Simulation summary

nickel telluride (Ni5Te8) (P-3m1), point defect Zn_Ni (site 3 of 3), on 1 of 10 sublattice sites; revTPSS; density of states within about 0.4 eV of the Fermi level 0.584 states/eV per atom
calcium nitride (Ca2N), (11-20) thin film, t ≈ 9 Å, outermost Ca atoms replaced with Sr; GGA-PBEsol; mean distance to the nearest neighbour 2.313 Å; height between the outermost atoms 7.439 Å; distance from a replaced site to the nearest atom of the rest of the film 2.313 Å
tungsten sulfide (WS2) (P63/mmc), two-dimensional (2D) nanosheet, 1L; r2SCAN+rVV10; ionization potential 5.9 eV [experimental value: WS2 (R3m): ionisation energy 5.74 eV (film, 1 layer)]
indium gallium antimonide (InGaSb2) (P3m1), (11-20) facet, 6.7 Å thick film; HSEsol; electron affinity 4.3 eV
Ag (R-3m), (10-11) facet, 9.8 Å thick film; DFT-LDA; work function 4.9 eV [experimental value: Ag (Fm-3m): work function 4.5 eV (approximate value)]
chalcopyrite MgGeP2, point defect Sb_Ge, on 1 of 8 sublattice sites; BLYP (remark: doubtful: it includes the strain energy of another functional's geometry); substitution energy 1.3 eV
intermetallic Zr2PtNiSn2 (R3m); GGA-PBE; bulk modulus 128 GPa
bcc In, (110) facet, 13.5 Å thick film; MS2 (remark: doubtful); density of states within about 0.2 eV of the Fermi level 0.522 states/eV per atom
cubic SbNa3, (110) facet, 8.0 Å thick film; r²SCAN; ionization potential 3.6 eV [experimental value: SbNa3 (P63/mmc): ionisation energy 3.1 eV (film, photoelectric threshold energy, photoemission threshold)]
BN (P-6m2), two-dimensional (2D) nanosheet, 4-layer; DFT-LDA (remark: doubtful); ionization potential 6.2 eV
AuSb2GaTe5 (P3m1), point defect Va_Au×, 36-atom cell, chemical potentials of the pure elements; GGA-PBE (remark: doubtful: it includes the strain energy of another functional's geometry); formation energy 0.3 eV
Ga2AsBi (R3m); r²SCAN; density of states within about 0.4 eV of the Fermi level 0.070 states/eV per atom
Li2Sb2SeS3 (Pm); PET-OMat-S (machine-learned potential); formation energy -0.6 eV/atom
GaAl3O6 (R3), Ge substituting for Ga, 1 in 4; GGA-PBEsol; net spin moment of the cell 0.997 μB; largest spin moment on one atom 0.334 μB
titanium tin sulfide (TiSnS4) (Imma), (110) facet, 5.0 Å thick film; GGA-PBEsol; surface energy 0.4 J/m2
tin silicide (SnSi3) (Cm), point defect Al_Sn (site 1 of 3), 11.1% Al doping; GGA-PBE; lattice constant a 11.31 Å; lattice constant b 3.990 Å; lattice constant c 13.32 Å; mean distance from the doped site to its 4 nearest neighbours 2.498 Å; change in volume per atom -1.326 %